## CH7P7Se4 in Pc
r²SCAN+D3(BJ) results
remark: doubtful
mean electron mass: 1.58 electron masses

## Ba6SiGeO2 in I-42m, +3% uniaxial strain along [110]
GGA-PBEsol results
volume: 30.0 Å³ per atom

## Ba2SrWS6 in C2/m
GGA-PBEsol results
energy of formation: -1.40 eV per atom

## MoWPt4Si6 in Pm
WC results
density of states within about 0.4 eV of the Fermi level: 0.217 states/eV per atom

## Cu5Al4 in I4/mmm
MACE-MPA-0 (machine-learned potential) results
lowest optical phonon at the zone centre (negative if imaginary): 106.6 cm⁻¹

## CuSnBi in I4mm
rVV10 results
remark: doubtful
mean Fermi velocity: 7.932 10⁵ m/s

## Zr3GeO8 in I-42m
r2SCAN meta-GGA results
volume: 11.0 Å³ per atom
experiment: volume 10.91 Å³/atom (diffraction)

## AuCu6In in P-6m2
optB88-vdW results
remark: doubtful: it includes the strain energy of another functional's geometry
energy of formation: 0.02 eV per atom

## TiAu4 in I4/m, +2% biaxial strain in the (001) plane, other dimensions held
r2SCAN meta-GGA results
remark: doubtful: the average over energy may be far from the value at the Fermi level itself, and can even change the other way
density of states within about 0.2 eV of the Fermi level: 0.649 states/eV per atom

## CuAs2O6 in P-1, -0.8% uniaxial strain along [010]
HSE06+D3 results
volume: 14.1 Å³ per atom

## CdAuP in P63/mmc, on the lattice of CaAuP
TM results
density of states within about 0.2 eV of the Fermi level: 0.307 states/eV per atom

## Cs3MnCl5 in I4/mcm
GGA-PBEsol results
elastic constant C44: 10.26 GPa
largest spin moment on one atom: 4.205 μB
Poisson's ratio (Hill average): 0.265
longitudinal speed of sound in a polycrystal: 2.566 km/s
transverse speed of sound in a polycrystal: 1.450 km/s
elastic Debye temperature: 148.8 K

## Fe3IrN in Pm-3m
HSE06 hybrid DFT results
net moment: 1.97 μB per atom

## Cs2TlPO4 in Imm2
QSGW results
computed band gap: 6.82 eV

## Ba2CaTcO6 in I4/m
r2SCAN meta-GGA results
remark: without LO-TO splitting
top optical phonon: 784 cm⁻¹

## Mn6SSe4Te in P3m1, on the lattice of Zn6SSe4Te
DFT-LDA results
net moment: 2.31 μB per atom

## LaYTa2O8 in C2, +2% biaxial strain in the (001) plane
r2SCAN meta-GGA results
volume: 13.3 Å³ per atom

## SrTiH4 in R-3m
PET-MAD-S 1.6 (machine-learned potential) results
remark: without LO-TO splitting
top optical phonon: 1368 cm⁻¹

## BiTaTe4 in C2/m
r²SCAN+D3(BJ) results
energy of formation: -0.24 eV per atom

## La2Rh4NiAs3 in P-4m2
MACE-MPA-0 (machine-learned potential) results
energy of formation: -0.87 eV per atom

## SbOI3 in C2/m
DFT-LDA results
density of states within about 0.2 eV of the Fermi level: 0.590 states/eV per atom

## InGa4P2As3 in Imm2
v2-sregTM results
computed smallest direct gap: 0.877 eV

## NaLiBeGeSe4 in I-4, -1% uniaxial strain along [001]
SCAN0 results
computed smallest direct gap: 4.312 eV

## wadsleyite (magnesium orthosilicate) in Imma
MACE-MPA-0 (machine-learned potential) results
energy of formation: -2.91 eV per atom
experiment: formation enthalpy -2147 kJ/mol (powder, 298 K, drop-solution calorimetry)

## BaAgCuAs2 in P4/nmm
GGA-PBEsol results
elastic constant C33: 117.7 GPa
elastic constant C44: 53.28 GPa
Poisson's ratio (Hill average): 0.291
longitudinal speed of sound in a polycrystal: 4.140 km/s
transverse speed of sound in a polycrystal: 2.249 km/s
elastic Debye temperature: 272.5 K

## Ca2LaScCu2Se6 in Pm
HSE06 hybrid DFT results
volume: 24.2 Å³ per atom

## W3CrB4 in Imm2
PBEsol+DMFT results
largest lasting moment of a d shell in the paramagnet: 0.508 μB
largest instantaneous moment of a d shell: 1.967 μB
mass enhancement of the quasiparticles: 1.228

## RuRh2Al3 in P-3m1, on the lattice of RuNi2Al3
r2SCAN meta-GGA results
mean distance to the nearest neighbour: 2.511 Å
mean distance from the Rh site to its 8 nearest neighbours: 2.520 Å

## B19 WIr in Pmma
r2SCAN meta-GGA results
lattice constant a: 4.452 Å
lattice constant b: 2.769 Å
lattice constant c: 4.826 Å
density: 20.99 g/cm³
mean distance to the nearest neighbour: 2.720 Å
shortest distance from W to its first shell of neighbours: 2.720 Å
experiment: a = 4.452, b = 2.76, c = 4.811 Å (diffraction, on the paper's own axes)

## Cs4SrCaMg2Bi4 in P1
HSE06 hybrid DFT results
remark: doubtful: it includes the strain energy of another functional's geometry
energy relative to the I-42m order: -1.740 meV/atom

## Hg3SiS2F6 in P-3m1
HSE06+BSE results
refractive index at 589 nm with excitons: 2.080

## Zr6CBi in R-3, on the lattice of Zr6CSb
HSE06 hybrid DFT results
density of states within about 0.2 eV of the Fermi level: 0.327 states/eV per atom
shear modulus (Hill average): 64.43 GPa
Young's modulus (Hill average): 164.3 GPa
elastic constant C11: 210.4 GPa
elastic constant C12: 72.28 GPa
elastic constant C13: 80.40 GPa